clinopyroxene manganese metagermanate, substitutional Ga on the Ge site, 1 in 8
functional: B3LYP
remark: not the ground state
calculated widest gap in the density of states around E$_F$: 1.054 eV
calculated ε(lowest unoccupied) − ε(highest occupied): 1.051 eV
M$_{tot}$ per cell: 39 μB
largest atomic spin magnetic moment: 4.385 μB

TaMoN (P4/nmm), Co substituting for Mo, 1 in 8
functional: PBEsol+DMFT
maximum long-time d-shell magnetic moment in the paramagnetic phase: 1.079 μB
largest instantaneous d-shell magnetic moment: 1.725 μB

Ba$_2$MgAg$_3$Sn$_4$ (#115), neutral N interstitial defect, 30-atom cell
functional: r2SCAN meta-GGA
largest displacement of a host atom: 0.220 angstrom

(110)-oriented Pt$_4$Pd$_5$Zn surface (#47), 6.7 Å film
functional: HSE06 hybrid DFT
calculated bandgap: 0.00 eV

ScCu$_2$Si$_2$ (#139), substitutional Ti on the Sc site, 1 in 5
functional: r2SCAN meta-GGA
ΔE$_{sub}$: 1.27 eV

α-Sr$_2$VO$_4$, substitutional Nb on the vanadium site, 1 in 5
functional: DFT (PBEsol)
DOS within ~0.4 eV of E$_F$: 0.253 states/eV per atom
spin polarization near E$_F$: 74.86 %
M$_{tot}$ per cell: 4.26 μB
largest atomic spin magnetic moment: 0.801 μB

strontium dioxide, (100) thin film, about 10 Å thick, with Se for the outermost O
functional: optB86b-vdW
CBM depth below vacuum: 3.79 eV

CeIrSb (Pnma)
functional: r2SCAN meta-GGA
lattice parameter a: 7.291 angstrom
lattice parameter b: 4.572 angstrom
lattice parameter c: 7.913 angstrom
calculated density: 11.43 g/cm^3
nearest-neighbor distance averaged over all atoms: 2.760 angstrom
smallest interatomic separation: 2.679 angstrom
measured: a = 7.351, b = 4.574, c = 7.935 Å (orthorhombic epsilon-TiNiSi type, powder, on the paper's own axes)

Ba$_4$PbSn$_3$O$_{12}$ (#229)
functional: r2SCANh
calculated ε(lowest unoccupied) − ε(highest occupied): 1.466 eV

In$_2$Al$_3$GaP$_4$As$_2$ (#5)
functional: PET-OMAD-S (machine-learned potential)
V/N: 22.7 Å³ per atom

(010)-oriented CaY$_2$Te$_3$ surface (#71), 6.1 Å film
functional: mBEEF
calculated bandgap: 0.00 eV

(11$\bar{2}$0)-oriented Co$_3$PdNi$_2$ surface (#187), 7.6 Å film
functional: r2SCAN meta-GGA
DOS within ~0.2 eV of E$_F$: 0.934 states/eV per atom
spin polarization near E$_F$: -66.80 %
largest atomic spin magnetic moment: 2.193 μB

Ta$_4$W$_5$ (#164)
functional: EAM (force field)
arithmetic mean of the Voigt and Reuss shear moduli: 109.9 GPa
aggregate Young's modulus Y (VRH): 287.3 GPa
c$_{11}$: 405.7 GPa
c$_{12}$: 178.6 GPa
c$_{13}$: 165.0 GPa
c$_{33}$: 409.4 GPa

ordered HfSn$_{0.5}$Ge$_{0.5}$O$_4$ (#6), substitutional Ta on the Sn site, 1 in 4
functional: r2SCAN meta-GGA
ΔE$_{sub}$: -2.67 eV

HfPd3Te7Se (P3m1), Br substituting for Te (site 2 of 7), 1 in 21
functional: r2SCAN+rVV10
lattice parameter a: 3.978 angstrom
lattice parameter c: 22.66 angstrom
mean distance between the dopant and its 3 nearest neighbours: 2.768 angstrom
volume change per atom: 0.287 %

BaAgBi (#187), substitutional As on the Bi site, 12.5% As
functional: HSE06 hybrid DFT
DOS within ~0.4 eV of E$_F$: 0.069 states/eV per atom